Calculated properties

Calculations on HfTiO₄ (Pmn2₁) with PBE yield a calculated smallest direct gap of 3.529 eV.
With HSE06@PBE, we obtain for the (010) surface of CSi2N4 (P21/m) (4.1 Å film) a calculated smallest direct gap of 2.179 eV.
Calculations on the (11-20) surface of InAl3P4 (P3m1) (7.9 Å film) with PBE yield a calculated smallest direct gap of 1.887 eV.
Calculations on Cd₃Se₂Te (11-20) (P3m1) (film 4.4 angstroms in thickness) with HSEsol yield a calculated smallest direct gap of 2.728 eV.
Calculations on wurtzite MgTe with HSE06@PBE yield a calculated smallest direct gap of 3.239 eV. Measurements on it find a band gap of 3.49 eV (β, wurtzite, direct).
Calculations on SnSiGe₂ (11-20) (R3m) (hydrogen-terminated film, 4.1 Å thick) with WC yield a calculated smallest direct gap of 2.100 eV.
With HSE06@PBE, we obtain for ZnSiN₂ (11-20) (R3m) (film 4.5 angstroms in thickness) a calculated smallest direct gap of 2.665 eV.
With r2SCAN, we obtain for In₂GaP₂As (010) (Imm2) (film 12.2 angstroms in thickness) a calculated smallest direct gap of 1.422 eV.
With HSE06@PBE, we obtain for the (001) surface of NaSb (P21/c) (5.5 Å film) a calculated smallest direct gap of 1.692 eV. Experiment gives bulk NaSb (monoclinic, P21/c) a band gap of 0.8 eV (approximate).
With HSE03, we obtain for a (0001) film of MgTiO3 (about 9 Å thick) a calculated smallest direct gap of 5.053 eV.
Calculations on SnSO₄ (Pnma) with rev-vdW-DF2 yield a calculated smallest direct gap of 4.039 eV.
Calculations on a (0001)-cut slab of SiO₂ (approx. thickness 7 Å, S instead of the outermost O) with PBEsol yield a calculated smallest direct gap of 2.764 eV.
With PBE, we obtain for a (100) film of InGa2P2As (about 8 Å thick (on the ordered crystal's own axes), with N for the outermost As) a calculated smallest direct gap of 0.966 eV.
With PBEsol, we obtain for Ge₃SSeTe (11-20) (P3m1) (film 5.9 angstroms in thickness) a calculated smallest direct gap of 0.798 eV.
With r2SCAN, we obtain for a (001)-cut slab of Ba₂SnO₄ (~13 Å thick) a calculated smallest direct gap of 3.247 eV.
Calculations on ZrMo2O8 (P-3m1) with HSE06@PBE yield a calculated smallest direct gap of 5.055 eV.
With rev-vdW-DF2, we obtain for a sheet of 3R-MoSSe (R3m) (1 layer) a calculated smallest direct gap of 1.626 eV.
With LDA, we obtain for YBiI₆ (R3) a calculated smallest direct gap of 2.743 eV.
With PBE, we obtain for Sc₂TiSiO₇ (Cm) a calculated smallest direct gap of 4.188 eV.
With PBEsol, we obtain for Al5InAs6 (Cm) a calculated smallest direct gap of 1.454 eV.
Calculations on wurtzite InN (11-20) (film 9.0 angstroms in thickness) with HSE06 yield a calculated smallest direct gap of 1.150 eV. As measured, bulk InN (wurtzite, P63mc) has a band gap of 0.7 eV (298 K, approximate).
Calculations on zinc blende CdTe (110) (film 4.6 angstroms in thickness) with HSE06@PBE yield a calculated smallest direct gap of 2.700 eV. Measurements on bulk CdTe (F-43m) find a band gap of 1.45 eV (298 K).
Calculations on a sheet of HfTiS4 (P2/m) (2 layers) with HSE06 yield a calculated smallest direct gap of 1.078 eV.
Calculations on CaC₂-I (110) (I4/mmm) (film 13.5 angstroms in thickness) with r2SCAN yield a calculated smallest direct gap of 2.017 eV.
With PBE+D3, we obtain for Ga₃Al₂As₅ (Cm) a calculated smallest direct gap of 1.127 eV. Experimentally, Al0.40Ga0.60As (alloy, F-43m) has a band gap of 1.92 eV (film, 296 K, band-edge photoluminescence peak energy, composition by AES).
With HSE06@PBE, we obtain for the (100) surface of ZnSnO3 (C2/m) (19.0 Å film) a calculated smallest direct gap of 2.285 eV. In experiments on bulk ZnSnO3 (R-3), the band gap is 3.7 eV (powder, optical absorption).
With HSE06@PBE, we obtain for MgZnTe₂ (11-20) (R3m) (film 6.6 angstroms in thickness) a calculated smallest direct gap of 2.766 eV.
Calculations on BAl₂As₂Sb (Imm2) with HSE06@PBE yield a calculated smallest direct gap of 2.084 eV.
With HSE06@PBE, we obtain for Sn₃SeTe₂ (10-10) (P-3m1) (film 15.1 angstroms in thickness) a calculated smallest direct gap of 0.273 eV.
With HSE06, we obtain for the (001) surface of diamond-cubic Ge (Fd-3m) (5.8 Å film, hydrogen-capped) a calculated smallest direct gap of 2.528 eV.
Calculations on WMoO₆ (Amm2) with HSE06 yield a calculated smallest direct gap of 1.918 eV.
Calculations on In₃Ga₃Sb₂As₄ (010) (Cm) (film 19.2 angstroms in thickness) with PBE yield a calculated smallest direct gap of 0.275 eV.